First-principles data

- (001)-oriented Au₂Cu₃Al₂ surface [C2/m, No. 12], 6.3-Å-thick slab: PBEsol work function Φ 4.30 eV
- BaInGa₂Ge [C2, No. 5]: HSE06 density of states N(E) averaged over approximately EF ± 0.2 eV 0.214 states/eV per atom
- NbSi₃C₄ [Pm, No. 6], P_C (site 1 of 8), 1/16 substitution: PET-OMat-S (machine-learned potential) energy of substitution 1.24 eV
- (100)-oriented HfZr₂Ga₂ surface [P4/mbm, No. 127], 10.8-Å-thick slab: r2SCAN work function Φ 3.75 eV
- (110)-oriented Cs₂BiF₆ surface [Fm-3m, No. 225], 9.9-Å-thick slab: HSE06 work function Φ 5.84 eV
- TiV [P4/nmm], (001) surface, 19.3 Å film: r2SCAN work function Φ 3.40 eV
- Zr₆RuBi₂ [P31m, No. 157], neutral Zr_Bi, 27-atom simulation cell, with respect to the elemental phases: r2SCAN+SOC formation energy E_f 1.94 eV
- Zn₄S₃Te [Amm2, No. 38], neutral Znᵢ, supercell size: 32 atoms: HSE06 computed widest gap in the density of states around EF 1.298 eV, computed energy gap between occupied and unoccupied states 1.298 eV
- BaSnBi2, (001) film, about 9 Å thick (on the ordered crystal's own axes), with Sb for the outermost Bi: rMS-RPBEl density of states N(E) averaged over approximately EF ± 0.2 eV 0.621 states/eV per atom
- Sr₃BiS₄ [I4/mmm, No. 139]: r2SCAN+SOC density of states N(E) averaged over approximately EF ± 0.2 eV 0.114 states/eV per atom
- Mg₂RuIn [P6₃/mmc, No. 194]: PBEsol average volume per atom 19.1 Å³ per atom
- BaAlBO₃F₂ [P-62c, No. 190]: r2SCAN unit cell dimension a 4.887 Å, c 9.372 Å [experiment: a = 4.888, c = 9.403 Å (single crystal, 296 K, single-crystal X-ray diffraction)]
- Rh4Co [R-3m], (11-20) surface, 5.3 Å film: PBEsol surface energy 2.87 J/m^2
- FePd₃ [R-3m, No. 166]: PBEsol density of states N(E) averaged over approximately EF ± 0.2 eV 0.982 states/eV per atom, ⟨vF⟩ 3.645 10⁵ m/s, near-EF spin polarization -23.93 %, highest spin magnetic moment among all atomic sites 3.032 μB [experiment: FePd3 (ordered, Pm-3m): ordered moment 3.1 μB (for Fe)]
- CuIn₂Sn₂ [C2/c, No. 15], neutral Vac_Cu, 30-atom simulation cell, with respect to the elemental phases: SevenNet-l3i5 (machine-learned potential) formation energy E_f 0.21 eV
- (110)-oriented RhCo₃ surface [P4/mmm, No. 123], 3.6-Å-thick slab: PBEsol average nearest-neighbor distance 2.340 Å, z_max − z_min of the slab's atomic positions 1.838 Å, shortest interatomic distance d_min 2.292 Å
- Y3NiSn5 [P31m], neutral Sn vacancy (10-fold site), 27-atom cell, from the pure elements: PBEsol formation energy E_f 0.93 eV
- Ti4VO8 [C2/m], neutral Ti vacancy (site 1 of 3), 26-atom cell, from the pure elements: r2SCAN formation energy E_f 2.92 eV
- (110)-oriented Rb₂PdF₃Cl surface [Amm2, No. 38], 8.9-Å-thick slab: r2SCAN surface energy 0.28 J/m^2
- ZrF₄ (zirconium tetrafluoride) [Ccce, No. 68]: HSE06+D3 average volume per atom 12.4 Å³ per atom [experiment: ZrF4 (P42/m): volume 12.04 Å³/atom (293 K, diffraction)]
- Sc4InGaN2 [P-6m2], (11-20) surface, 4.8 Å film: LDA density of states N(E) averaged over approximately EF ± 0.2 eV 0.871 states/eV per atom
- GdMnSb₂O₈ [P2, No. 3]: PBEsol+DMFT largest long-lived d-shell local moment in the paramagnetic state 3.919 μB, largest instantaneous d-shell magnetic moment 3.994 μB
- VRuIr₆ [P4/mmm, No. 123]: r2SCAN-L density of states N(E) averaged over approximately EF ± 0.4 eV 0.937 states/eV per atom
- (010)-oriented InAuZrTe₃ surface [Cmcm, No. 63], 22.4-Å-thick slab: r2SCAN density of states N(E) averaged over approximately EF ± 0.2 eV 0.118 states/eV per atom
- (110)-oriented BaIn₃Bi₂ surface [C2/m, No. 12], 10.6-Å-thick slab: r2SCAN density of states N(E) averaged over approximately EF ± 0.2 eV 0.356 states/eV per atom
- Ni₆Ge₂Si [P-62m, No. 189]: PBEsol bulk modulus B 187 GPa
- enargite Cu₃AsS₄, Pb_Cu (site 1 of 2), 1/12 substitution: optB88-vdW (remark: doubtful: it includes the strain energy of another functional's geometry) energy of substitution 0.25 eV
- (110)-oriented Hf₂RhAu₃ surface [P4mm, No. 99], 7.4-Å-thick slab: HSE06 density of states N(E) averaged over approximately EF ± 0.2 eV 0.451 states/eV per atom
- (10-11)-oriented BaCa₂Mg₂Sn₂ surface [R-3m, No. 166], 4.3-Å-thick slab: HSE06 computed VBM–CBM gap 0.00 eV
- AuNi₅Te₈ [I-4m2, No. 119], neutral Vac_Te (next to 4 Ni), supercell size: 28 atoms: TASK density of states N(E) averaged over approximately EF ± 0.4 eV 0.536 states/eV per atom
- CsHg₂InSe₄ [I222, No. 23]: HSE12 computed direct band gap 2.774 eV
- WSeO₆ [R-3, No. 148]: EV93 CBM effective mass 0.87 mₑ